Simulation summary

BiAgSeS [P3m1] by rMS-RPBEl → atomic volume 26.5 Å3/atom
NaCl-type CdS, biaxial ε_∥ = +1%, (001) plane by PET-OMat-S (machine-learned potential) → atomic volume 21.1 Å3/atom; vs lab value: unstrained CdS (F-43m): volume = 24.81 Å³/atom (diffraction)
ordered MgS0.5Te0.5 [R3m] by r2SCAN → atomic volume 27.8 Å3/atom
Ag1 H2 K1 [C2/m] by vdW-DF-cx → atomic volume 18.3 Å3/atom